Simulation summary

Experiment gives MoFe2B4 (Immm) a volume of 8.47 Å³/atom (diffraction). MACE-MPA-0 (machine-learned potential) predicts that MoFe2B4 in Immm has a volume of 8 Å³/atom.
PBEsol gives B20 RuGe a volume of 14 Å³/atom.
PBEsol gives ordered NaTa0.5Nb0.5O3 in Pmm2 a volume of 12 Å³/atom.
PET-MAD-S 1.6 (machine-learned potential) predicts that Hf3Nb2WN6 in Cmmm (at 5 GPa) has a volume of 11 Å³/atom.
SevenNet-l3i5 (machine-learned potential) gives Hf2ZrTiO8 in Pmm2 a volume of 11 Å³/atom.
r²SCAN gives Zn7S6Se in Imm2 (-0.5% biaxial strain in the (001) plane) a volume of 20 Å³/atom.
When unstrained MoN (P63mc) is measured, the volume is 10.01 Å³/atom (diffraction). MACE-MPA-0 (machine-learned potential) predicts that delta-MoN in P63mc (-1.5% uniaxial strain along [0001]) has a volume of 10 Å³/atom.
r²SCAN predicts that MgZr2N3Br in P4/mmm has a volume of 14 Å³/atom.
LDA predicts that thiospinel CoNi2S4 in Fd-3m (+2% biaxial strain parallel to (100)) has a volume of 14 Å³/atom.
Experiment gives unstrained ZnSe (F-43m) a volume of 22.76 Å³/atom (diffraction). PBEsol predicts that 6H-ZnSe in P63mc (+3% uniaxial strain along [1-100]) has a volume of 23 Å³/atom.
r²SCAN+rVV10 predicts that ordered Mg0.75Cd0.25 in Pm-3m has a volume of 21 Å³/atom.
RPBE predicts that CoAu2Cu in C2/m has a volume of 16 Å³/atom.
PET-OMat-S (machine-learned potential) gives GeSiCSn in Pmm2 (at 10 GPa) a volume of 17 Å³/atom.
PBE gives Pt3Co5Si8 in Cm a volume of 13 Å³/atom.
SevenNet-0 (machine-learned potential) predicts that Sn2Pd3Ge in R-3m has a volume of 19 Å³/atom.
In experiments on Ta (P-421m), the volume is 18.34 Å³/atom (diffraction). PBEsol predicts that Ta in Fm-3m has a volume of 18 Å³/atom.
PBEsol gives Li4PH in I4_1/a a volume of 14 Å³/atom.
AM05 gives ordered Ba0.5Sr0.5O in P4/mmm (at 3 GPa) a volume of 19 Å³/atom.
PBEsol gives AgCuSn in I4mm (at 16 GPa) a volume of 15 Å³/atom.
GFN1-xTB (tight binding) predicts that GaAl2P3 in P3m1 has a volume of 22 Å³/atom.
SevenNet-0 (machine-learned potential) predicts that In3NAs2 in Imm2 has a volume of 25 Å³/atom.
optB88-vdW gives YReRh2Si2 in Cmmm a volume of 17 Å³/atom.
PBEsol predicts that Rb2PbSnIBr5 in Pmmm has a volume of 41 Å³/atom.
PBEsol predicts that Ca2LaTaN4 in I-4m2 has a volume of 14 Å³/atom.